We ran DFT (PBE) on a two-dimensional crystal of InSe (-0.75% biaxial strain in its plane) and found that its ionization energy is 5.99 eV.
We ran DFT (r2SCAN) on Sn3Si3N8 (R3) and found that its mean electron effective mass is 0.25 m_e.
When MoWO6 (P4mm) is calculated with SevenNet-l3i5 (machine-learned potential), the volume is 14.5 Å³/atom.
We ran DFT (PBE) on TiSiO4 (F-43m) and found that its mean electron effective mass is 3.75 m_e.
When NiPdTe4 (P2/m) is calculated with PBE+D3(BJ), the lattice constant a is 5.074 Å, the lattice constant b is 3.929 Å, the lattice constant c is 6.867 Å, the density is 8.193 g/cm³, the mean distance to the nearest neighbour is 2.606 Å and the β of the conventional cell is 90.34 °.
When Cu2GeO2 (C2/c) is calculated with DFT (PBE), the volume is 13.7 Å³/atom.
When AlGa3O6 (R3) (+3% biaxial strain in the (0001) plane, other dimensions held) is calculated with DFT (PBEsol), the hole mass (harmonic mean over directions) is 1.616 m_e.
When SnCSi2O8 (Imm2) is calculated with MACE-MPA-0+D3(BJ) (machine-learned potential), the formation energy is -1.92 eV/atom.
We ran DFT (PBEsol) on MnS2 (Pnma) (-0.8% biaxial strain in the (001) plane) and found that its longest distance from S to its first shell of neighbours is 2.302 Å and its strain normal to the (001) plane is 0.774 %.
We ran DFT (PBEsol) on Ga2PAs (P3m1) and found that its elastic Debye temperature is 374.3 K.
When V4HfC3 (P6_3/mmc) (at 2.5 GPa) is calculated with DFT (r2SCAN), the change in volume is -1.110 %.
When CuPt-ordered InGaAs2 (R3m) (+1.2% biaxial strain in the (0001) plane) is calculated with DFT (r2SCAN), the calculated smallest direct gap is 0.156 eV. As measured, unstrained Ga0.5In0.5As (alloy, F-43m) has a band gap of 0.81 eV.
We ran DFT (PBEsol) on Ga2InAsSb2 (I-4m2) and found that its density is 5.572 g/cm³, its mean distance to the nearest neighbour is 2.607 Å, its lattice constant a is 4.309 Å, its lattice constant c is 18.38 Å and its mean distance from the As site to its 4 nearest neighbours is 2.533 Å.
We ran HSE03 on Cs2AgYI6 (Fm-3m) and found that its calculated smallest direct gap is 3.620 eV.
We ran hybrid DFT (HSE06) on a sheet of NiBrI (remark: doubtful) and found that its electron affinity is 3.60 eV.
We ran vdW-DF-C09 on AgO4I (I-42m) (-1% biaxial strain in the (001) plane) and found that its volume is 15.2 Å³/atom. As measured, unstrained AgO4I (I41/a) has a volume of 14.51 Å³/atom (diffraction).
We ran Tersoff (force field) on SC16 GaAs (-3% biaxial strain in the (111) plane) and found that its volume is 20.2 Å³/atom. In the lab, unstrained GaAs (F-43m) shows a volume of 22.59 Å³/atom (diffraction).
We ran DFT (PBE) on AlSc2InN4 (P-4m2) (-0.75% uniaxial strain along [100]) and found that its volume is 13.9 Å³/atom.
When WNbSe4 (P-6m2) (-3.6% biaxial strain in the (0001) plane) is calculated with DFT (PBEsol), the density of states within about 0.2 eV of the Fermi level is 0.536 states/eV per atom.
When SnZnO2 (P4mm) (at 6 GPa) is calculated with rev-vdW-DF2, the change in volume is -16.12 %.
When Ni2CoSi6 (Immm) (-0.8% biaxial strain in the (001) plane) is calculated with DFT (LDA), the longest distance from Ni to its first shell of neighbours is 2.314 Å and the strain normal to the (001) plane is 0.614 %.
We ran PET-MAD-S 1.6+D3(BJ) (machine-learned potential) on ZnMg2O3 (C2/m) (-3% biaxial strain in the (001) plane, other dimensions held) and found that its energy relative to the unstrained cell is 23.99 meV/atom and its mean in-plane stress, positive in tension is -14.86 GPa.
When Au3IrN (Pm-3m) is calculated with DFT (LDA), the calculated band gap is 0.00 eV.
When Al4PAs3 (R3m) is calculated with DFT (PBEsol), the volume is 22.3 Å³/atom.